According to PET-OMAD-S (machine-learned potential), tetragonal BeO$_{4}$S (under 2 GPa) has a volume of 11 Å³ per atom. In experiments on BeO4S (I-4) at ambient pressure, the volume is 11.59 Å³/atom (diffraction).

At the PBEsol level, PdPtSi (#6) (+2.25% equibiaxial strain in (001)) shows a lattice constant a of 6.531 Å, a lattice constant b of 3.599 Å, a lattice constant c of 6.373 Å, a density of 12.76 g/cm³, a mean distance to the nearest neighbour of 2.424 Å and a shortest distance from Pt to its first shell of neighbours of 2.358 Å.

At the PBE+U level, Br$_{5}$CoCs$_{3}$ (#140) (+2% equibiaxial strain in (001)) shows a theoretical band gap of 2.8 eV.

According to PBEsol, layered perovskite LaO$_{7}$RbTa$_{2}$ (+3% equibiaxial strain in (110)) has an energy relative to the unstrained cell of 11.48 meV/atom and a mean in-plane stress, positive in tension of 4.063 GPa.

According to LDA, InNi$_{2}$PTi$_{2}$ (#160) (cell parameters taken from Ti$_{2}$Ni$_{2}$AlP) has a theoretical smallest direct gap of 0.162 eV.

At the PBEsol level, Al$_{2}$PtRh (#123) (-1.5% equibiaxial strain in (001)) shows a strain normal to the (001) plane of 1.542 %.

According to AM05, PbTe$_{2}$Zn (#186) has a formation energy of -0.2 eV per atom.

At the PBEsol level, L21 Co$_{2}$GaMn shows a lattice constant a of 5.633 Å, a density of 9.011 g/cm³, a mean distance to the nearest neighbour of 2.439 Å, a shortest distance from Co to its first shell of neighbours of 2.439 Å and a longest distance from Co to its first shell of neighbours of 2.439 Å. Experiment gives it a = 5.767 Å.

According to RPBE, a nanosheet of Cl$_{6}$FeRu (remark: doubtful) has a magnetic moment of 0.5 μB per atom.

According to MS2, ordered W$_{0.5}$Mo$_{0.5}$ (#11) has a theoretical band gap of 0.0 eV.

According to r2SCAN, Cu3Ni (I4/mmm) (+2% uniaxial strain along [100]) has a mean Fermi velocity of 5.971 10⁵ m/s, an energy relative to the unstrained cell of 1.325 meV/atom and a uniaxial stress, positive in tension of 2.069 GPa.

At the vdW-DF-C09 level, CoNbSe$_{4}$ (#187) (-1% equibiaxial strain in (0001)) shows a volume of 19 Å³ per atom.

According to PBEsol, ordered SrZr$_{0.5}$Hf$_{0.5}$O$_{3}$ (#99) has an energy relative to the Amm2 structure of -0.31 meV/atom.

At the r2SCAN level, GeSeTh (#139) (+1.2% axial strain in the [100] direction) shows a lattice constant c of 17.57 Å, a density of 8.707 g/cm³, a mean distance to the nearest neighbour of 2.992 Å, a shortest distance from Th to its first shell of neighbours of 3.046 Å, a longest distance from Th to its first shell of neighbours of 3.148 Å and a mean transverse strain of -0.308 %. In experiments on unstrained GeSeTh (P4/nmm), the density is 8.91 g/cm³ (from X-ray cell).

According to PBE, ordered AlP$_{0.5}$As$_{0.5}$ (#8) (-1.6% equibiaxial strain in (001)) has a theoretical smallest direct gap of 1.800 eV.

At the PBE+D3(BJ) level, ordered MoS$_{0.5}$Se$_{1.5}$ (#187) (remark: without LO-TO splitting) shows a highest zone-center phonon of 433 cm⁻¹.

At the PBEsol level, O$_{5}$TiW (#31) shows a theoretical band gap of 0.8 eV.

At the r2SCAN+rVV10 level, CTa (#216) shows a bulk modulus of 240 GPa. Experimentally, CTa (Fm-3m) has a bulk modulus of 344 GPa (room-temperature experiment of Brown et al. 1966).

At the GW (G0W0@PBE) level, ordered In$_{0.5}$Al$_{0.5}$As$_{0.5}$P$_{0.5}$ (#25) shows a theoretical band gap of 1.6 eV.

At the PBE+U level, InLi$_{3}$Mn$_{2}$O$_{6}$ (#12) shows a volume of 10 Å³ per atom.

According to LAK, ordered W$_{0.75}$Mo$_{0.25}$Se$_{1.25}$Te$_{0.75}$ (#156) has a theoretical smallest direct gap of 0.549 eV.

According to PBE, rock-salt CdTe (Fm-3m) has a density of states within about 0.2 eV of the Fermi level of 0.441 states/eV per atom, a mean Fermi velocity of 5.387 10⁵ m/s, a shear modulus (Hill average) of 18.83 GPa, a Young's modulus (Hill average) of 49.89 GPa, an elastic constant C11 of 82.66 GPa and an elastic constant C12 of 29.86 GPa. In the lab, CdTe (F-43m) shows a shear modulus of 14 GPa (polycrystal, 298 K) and a Young's modulus of 38 GPa (polycrystal, 298 K).

According to SevenNet-0 (machine-learned potential), CaCdS2O8 (Amm2) (+2.4% uniaxial strain along [100]) has a volume of 13 Å³ per atom.

At the PBEsol level, Sc3InGa2N6 (Cm) (+1.5% biaxial strain in the (001) plane) shows an electron effective mass of 0.48 electron masses.